Calculated properties

Calculations on C2 Cu1 Fe1 O6 in No. 148 ((0001)-plane biaxial strain: -0.75%) with CHGNet 0.3.0 (machine-learned potential) yield a volume of 9.8 Å³/atom.

Experiment gives Ni0.5Pt0.5 (alloy, Fm-3m) an ordered moment of 0.28 μB (for Ni, magnetic diffuse neutron scattering). Calculations on L10 NiPt in No. 123 (AFM, alternating (110) planes) with PBEsol yield a largest spin moment on one atom of 0.000 μB and an energy relative to the ferromagnetic start of 20.35 meV per Ni atom.

As measured, CsAs4F13 (I-4) has a volume of 17.10 Å³/atom (200 K, diffraction). Calculations on CsAs4F13 in I-4 with PBE+D3(BJ) yield a volume of 17.1 Å³/atom.

With r2SCAN, we obtain for O8 Pb1 Si1 Sn2 in No. 119 (remark: doubtful: it includes the strain energy of another functional's geometry) a formation energy of -1.69 eV/atom.

Calculations on C1 N1 Nb1 Ti1 in No. 160 with PBEsol yield a density of states within about 0.2 eV of the Fermi level of 0.337 states/eV per atom, a mean Fermi velocity of 6.407 10⁵ m/s, a Drude plasma energy (mean over directions) of 6.522 eV, a Drude plasma energy (in the basal plane) of 7.094 eV, a Drude plasma energy (along c) of 5.194 eV and a resistivity times mean free path, ρλ (mean over directions) of 8.384 10⁻¹⁶ Ω m².

With PBE, we obtain for Mo2N (molybdenum nitride) in No. 166 ((0001)-plane biaxial strain: -2.25%) a density of states within about 0.2 eV of the Fermi level of 0.564 states/eV per atom, a mean Fermi velocity of 4.070 10⁵ m/s and a mean in-plane stress, positive in tension of -12.65 GPa.

With MACE-MPA-0 (machine-learned potential), we obtain for YScInN3 (yttrium scandium indium nitride) in No. 6 a lowest optical phonon at the zone centre (negative if imaginary) of 94.99 cm⁻¹.

With PBE, we obtain for CuPt-ordered InP0.5As0.5 ((0001)-plane biaxial strain: +1.5%) (remark: without LO-TO splitting) a highest zone-center phonon frequency of 287 cm-1.

With SevenNet-0 (machine-learned potential), we obtain for BaSrZr2O6 (barium strontium zirconium oxide) in No. 123 ((001)-plane biaxial strain: -1.5%) a volume of 14.8 Å³/atom.

With rSCAN, we obtain for intermetallic MoAl in No. 65 (+3% strain applied along the [100] axis) a density of states within about 0.2 eV of the Fermi level of 0.569 states/eV per atom.

With PBE, we obtain for V5Fe3CoSb4 in R3m a volume of 15.7 Å³/atom.

Calculations on TiGeSiO6 in P2 (-3% uniaxial strain along [010]) with PBEsol yield a mean electron effective mass of 2.80 m_e.

With LDA, we obtain for Pb1 Se1 Te1 Zn1 in No. 25 a lowest optical phonon at the zone centre (negative if imaginary) of -77.39 cm⁻¹.

Calculations on ilmenite-type NaBiO3 (under +5.4% shear between [11-20] and [1-100]) with PBEsol yield a mean distance to the nearest neighbour of 2.152 Å, a shortest distance from Bi to its first shell of neighbours of 2.097 Å and a longest distance from Bi to its first shell of neighbours of 2.178 Å.

With PBEsol, we obtain for As3 B7 In1 P5 in No. 8 a theoretical band gap of 0.00 eV.

Experiment gives Li2 Mn1 O4 Si1 (Pmn21) a volume of 10.52 Å³/atom (295 K, diffraction). Calculations on Li2 Mn1 O4 Si1 in No. 42 with MACE-MPA-0 (machine-learned potential) yield a volume of 10.9 Å³/atom.

With PBEsol, we obtain for BiSb3Se2Te4 in Cm a lattice constant a of 20.08 Å, a lattice constant b of 4.207 Å, a lattice constant c of 7.275 Å, a density of 6.756 g/cm³, a mean distance to the nearest neighbour of 2.952 Å and a β of the conventional cell of 96.29 °.

Calculations on half-Heusler TiCoSb with LDA yield a theoretical band gap of 1.15 eV.

With PBE, we obtain for ScIn2GaO6 (scandium indium gallium oxide) in No. 187 a volume of 12.6 Å³/atom.

With PBE, we obtain for Al2 Cs2 O3 S1 in No. 166 a formation energy of -2.19 eV/atom.

With SevenNet-0 (machine-learned potential), we obtain for C1 Nb1 Si1 Ta1 in No. 160 a volume of 14.2 Å³/atom.

Calculations on Cl2 I1 Na3 in No. 187 with MACE-MPA-0+D3(BJ) (machine-learned potential) yield a shear modulus (Hill average) of 7.31 GPa, a Young's modulus (Hill average) of 19.64 GPa, an elastic constant C11 of 37.35 GPa, an elastic constant C12 of 14.87 GPa, an elastic constant C13 of 8.22 GPa and an elastic constant C33 of 51.17 GPa.

Measurements on YScO3 (amorphous) find a band gap of 6.0 eV (film). Calculations on YScO3 (yttrium scandium oxide) in No. 167 with HSE06 yield a theoretical band gap of 5.39 eV.

With PBE+D3(BJ), we obtain for Nb1 S2 Se2 W1 in No. 156 ((0001) biaxial strain, ε∥ = -2.4%, ε⊥ = 0) a mean distance to the nearest neighbour of 2.462 Å, a shortest distance from Se to its first shell of neighbours of 2.531 Å and a longest distance from Se to its first shell of neighbours of 2.566 Å.